Task: estimate the r2SCAN meta-GGA result for Li$_{3}$Sr$_{4}$H$_{12}$ (I4/mmm).
Answer: atomic volume 11.1 Å³/atom

Task: estimate the r2SCAN meta-GGA result for Zn2NF (I41/amd).
Answer: atomic volume 11.0 Å³/atom

Q: What does r2SCAN meta-GGA give for KSi2O3F3 (F-43m)?
A: The atomic volume is 11.1 Å³/atom.

Q: What does r2SCAN+rVV10 give for zabuyelite (Li2CO3) (C2/c)?
A: The atomic volume is 9.7 Å³/atom.
Experiment gives it a volume of 9.73 Å³/atom (diffraction).

Q: What does DFT (PBE) give for double perovskite NaCa$_{2}$IO$_{6}$?
A: The atomic volume is 13.2 Å³/atom.

Task: estimate the r2SCAN+rVV10 result for Fe$_{3}$Br$_{2}$Cl$_{4}$ (P31m).
Answer: atomic volume 21.6 Å³/atom

Q: What does DFT (PBE) give for TlNbCl6 (C2/c)?
A: The atomic volume is 33.4 Å³/atom.

Task: estimate the r2SCAN meta-GGA result for LuTiO$_{3}$ (P6$_{3}$/mmc).
Answer: atomic volume 12.3 Å³/atom

Q: What does r2SCAN meta-GGA give for Mg2CdSb2 (P-4m2)?
A: The atomic volume is 29.3 Å³/atom.

Q: What does r2SCAN meta-GGA give for YRu$_{2}$B$_{2}$ (I4/mmm)?
A: The atomic volume is 14.7 Å³/atom.

Q: What does r2SCAN+rVV10 give for Ba$_{2}$Pd$_{4}$GaSn (P$\bar{3}$m1)?
A: The atomic volume is 24.5 Å³/atom.

Task: estimate the r2SCAN+rVV10 result for BaMoO$_{3}$Cl$_{2}$ (P1).
Answer: atomic volume 20.1 Å³/atom

Q: What does r2SCAN meta-GGA give for FeTh$_{2}$Se$_{5}$ (C2/c)?
A: The atomic volume is 24.7 Å³/atom.

Task: estimate the HSE06 hybrid DFT result for KTl$_{2}$LuF$_{6}$ (Fm$\bar{3}$m).
Answer: atomic volume 20.3 Å³/atom

Task: estimate the r2SCAN meta-GGA result for YIn (P4/mmm).
Answer: atomic volume 26.4 Å³/atom
Experiment gives YIn (Pm-3m) a volume of 27.65 Å³/atom (diffraction).

Task: estimate the r2SCAN meta-GGA result for RbFeSe2 (C2/c).
Answer: atomic volume 30.3 Å³/atom

Q: What does DFT (PBE) give for Ti$_{5}$Nb$_{4}$Ga (R$\bar{3}$m)?
A: The atomic volume is 17.1 Å³/atom.

Task: estimate the r2SCAN+D4 result for C$_{2}$H$_{5}$NCl (C2/m).
Answer: atomic volume 10.6 Å³/atom

Task: estimate the r2SCAN+rVV10 result for PbCdIn$_{2}$Te$_{4}$ (P4/mmm).
Answer: atomic volume 30.3 Å³/atom

Q: What does r2SCAN+rVV10 give for monoclinic TlFeTe2 (thallium iron telluride) (C2/m)?
A: The atomic volume is 30.7 Å³/atom.

Q: What does r2SCAN meta-GGA give for Ra3Bi4O12 (Im-3m)?
A: The atomic volume is 16.9 Å³/atom.

Q: What does r2SCAN+U give for LiUOsO6 (P-31c)?
A: The atomic volume is 11.4 Å³/atom.

Q: What does r2SCAN meta-GGA give for Y$_{3}$RuI$_{3}$ (P2$_{1}$/m)?
A: The atomic volume is 32.6 Å³/atom.

Task: estimate the DFT (PBE) result for ZrCo$_{5}$ (F$\bar{4}$3m).
Answer: atomic volume 12.7 Å³/atom

Q: What does DFT (PBE) give for KLiS (P4/nmm)?
A: The atomic volume is 21.9 Å³/atom.

Q: What does HSE06+D3 give for Li$_{4}$NbSe$_{2}$Cl$_{3}$ (P$\bar{6}$m2)?
A: The atomic volume is 15.9 Å³/atom.

Task: estimate the r2SCAN meta-GGA result for KSr$_{2}$SbI$_{2}$ (P$\bar{3}$m1).
Answer: atomic volume 41.5 Å³/atom

Q: What does DFT (PBE) give for Li$_{3}$IrO$_{4}$ (P$\bar{1}$)?
A: The atomic volume is 9.0 Å³/atom.

Q: What does r2SCAN meta-GGA give for La2CuRuO6 (P21/m)?
A: The atomic volume is 12.5 Å³/atom.

Q: What does r2SCAN+U give for NiTiF$_{6}$ (P$\bar{3}$1c)?
A: The atomic volume is 12.0 Å³/atom.

Task: estimate the r2SCAN+U result for CoPt2IrO6 (Imma).
Answer: atomic volume 11.1 Å³/atom

Task: estimate the r2SCAN+rVV10 result for Pd3S4Cl2 (C2/m).
Answer: atomic volume 20.2 Å³/atom